Computed values

rhombohedral indium oxide(0001), slab thickness = 4.8 Å by HSE06@PBE → electron affinity (EA) 4.12 eV [experiment: In2O3 (Ia-3): electron affinity = 4.5 eV]
CdHg2S3(11-20) [P3m1], slab thickness = 6.2 Å by DFT-PBEsol → electron affinity (EA) 4.53 eV
GeSb2Se4 [R3m], atomically thin sheet, layer number N = 1 by DFT (LDA) (remark: doubtful) → electron affinity (EA) 5.10 eV
magnesium silicide (Mg2Si), thin (110)-oriented layer, ~11 Å thick by SCAN → electron affinity (EA) 3.57 eV
ScGaAlN3(11-20) [P3m1], slab thickness = 4.8 Å by DFT (r2SCAN) → electron affinity (EA) 2.87 eV
rutile tin dioxide(100) [P42/mnm], slab thickness = 7.2 Å by hybrid DFT (HSE06) → electron affinity (EA) 6.04 eV [experiment: SnO2 (rutile, P42/mnm): electron affinity = 4.5 eV (approximate, from conduction band minimum versus vacuum)]
scandium oxide (Sc2O3) [P-3m1], (0001)-oriented surface, slab thickness = 22.2 Å by DFT-PBE → electron affinity (EA) 3.18 eV
H2Al2SO3, neutral S vacancy defect (Vac_S) in a sheet, 32-site supercell by DFT-PBEsol (remark: doubtful) → electron affinity (EA) 1.23 eV
wurtzite zinc telluride(11-20), slab thickness = 8.5 Å by DFT-PBE → electron affinity (EA) 3.16 eV [experiment: ZnTe (F-43m): electron affinity = 3.53 eV]
Sr4BiSb(100) [I4mm], slab thickness = 5.0 Å by DFT-PBEsol → electron affinity (EA) 2.20 eV
TiSiC2(11-20) [P3m1], slab thickness = 8.1 Å by DFT-PBE → electron affinity (EA) 3.31 eV
Sn2Sb2Te5(010) [Cm], slab thickness = 12.4 Å by DFT-PBEsol → electron affinity (EA) 4.08 eV
CsSrCl3 [Cmcm], (110) surface, 8.3 Å film by HSE06@PBE → electron affinity (EA) 1.76 eV
InGaO3, (100) film, about 13 Å thick (on the ordered crystal's own axes), with Gd for the outermost In by DFT (r2SCAN) → electron affinity (EA) 3.89 eV
SnSSe [P2/m], atomically thin sheet, 2 ML by PBEsol+D3 → electron affinity (EA) 5.25 eV
4H-germanium(0001), 20.0-Å-thick slab passivated with hydrogen by DFT (r2SCAN) → electron affinity (EA) 3.93 eV
cadmium stannate (Cd2SnO4) [Pbam], (010)-oriented surface, slab thickness = 5.0 Å by DFT-PBEsol → electron affinity (EA) 4.77 eV
Y2Se3 [R-3m], sheet, 3 layers by HSE03 → electron affinity (EA) 4.58 eV
indium antimonide (InSb), thin (110)-oriented layer, ~9 Å thick, outermost Sb replaced by P by DFT-PBE → electron affinity (EA) 4.29 eV
Cd2PCl(11-20) [P3m1], slab thickness = 8.6 Å by DFT (LDA) → electron affinity (EA) 4.80 eV
GeSb2STe3 [R3m], atomically thin sheet, layer number N = 1 by DFT (LDA) (remark: doubtful) → electron affinity (EA) 4.66 eV
Y2ClF [R3m], (11-20) surface, 7.4 Å film by DFT-PBE → electron affinity (EA) 2.86 eV
Hf2ZrS3Se3 [Cm], atomically thin sheet, layer number N = 1 by PBE+D3(BJ) → electron affinity (EA) 5.08 eV
Ge5Si(010) [Imm2], 18.1-Å-thick slab passivated with hydrogen by HSE06@PBE → electron affinity (EA) 3.63 eV
pyrite-type ruthenium diselenide(001), slab thickness = 8.9 Å by HSE06@PBE → electron affinity (EA) 4.14 eV
InGaSe2, Zn incorporated on the In sublattice (Zn_In) in a sheet, 1-in-8 replacement by r2SCAN+rVV10 (remark: doubtful) → electron affinity (EA) 5.30 eV
gallium(II) sulfide (GaS), neutral S-on-Ga antisite defect (S_Ga) in a sheet, 36-site supercell by DFT-PBE (remark: doubtful) → electron affinity (EA) 5.95 eV
Ge2SSe [Pmc21], atomically thin sheet, layer number N = 1 by DFT (r2SCAN) → electron affinity (EA) 3.19 eV
metacinnabar (mercury sulfide), (110)-oriented surface, slab thickness = 4.2 Å by PBEsol+D3(BJ) → electron affinity (EA) 4.37 eV
SnSiO4(010) [Cmmm], slab thickness = 13.0 Å by DFT (LDA) → electron affinity (EA) 6.30 eV
arsenic triselenide (As2Se3) [C2/m], atomically thin sheet, 4 ML by PBE+D4 → electron affinity (EA) 4.47 eV
In4GaP5(11-20) [R3m], slab thickness = 8.3 Å by DFT-PBE → electron affinity (EA) 3.97 eV